Computed values

We ran r2SCAN+rVV10 on CsPaTe3 (space group Pm-3m) and found that its atomic volume is 41.3 Å^3/atom.
We ran r²SCAN on NaSi2N3 (space group Cmc21) and found that its magnetic moment per atom is 0.00 μB/atom.
We ran PBE on CsSrLuCl6 (space group P312) and found that its magnetic moment per atom is 0.00 μB/atom.
We ran r²SCAN on SrNb2O6 (space group Pbcn) and found that its crystallographic density D_x is 5.07 g cm⁻³, its E_compound − E_competing phases is 13 meV atom⁻¹ and its cohesive energy is 6.64 eV atom⁻¹. Experiment gives SrNb2O6 (monoclinic, P21/c) a density of 5.11 g/cm³ (298 K).
When Pu5Nb2O12 (space group C2/m) is calculated with r²SCAN, the crystallographic density D_x is 9.70 g cm⁻³, the cohesive energy is 6.64 eV atom⁻¹ and the DOS at the Fermi level is 0.47 per eV per atom.
When Au2MoO4 (space group I41/amd) is calculated with PBE, the calculated bandgap energy is 1.78 eV.
We ran PBE on ZrO2 (space group Pmma) and found that its crystallographic density D_x is 3.01 g cm⁻³, its E_compound − E_competing phases is 135 meV atom⁻¹ and its cohesive energy is 7.43 eV atom⁻¹. When ZrO2 (baddeleyite, P21/c) is measured, the density is 5.7 g/cm³ (specific gravity). When ZrO2 (phase not stated) is measured, the cohesive energy is 7.7 eV per atom (heat of atomization, solid oxide).
We ran PBE on Rb2PtC2 (space group P-3m1) and found that its atomic volume is 27.2 Å^3/atom. When it is measured, the volume is 26.08 Å³/atom (diffraction).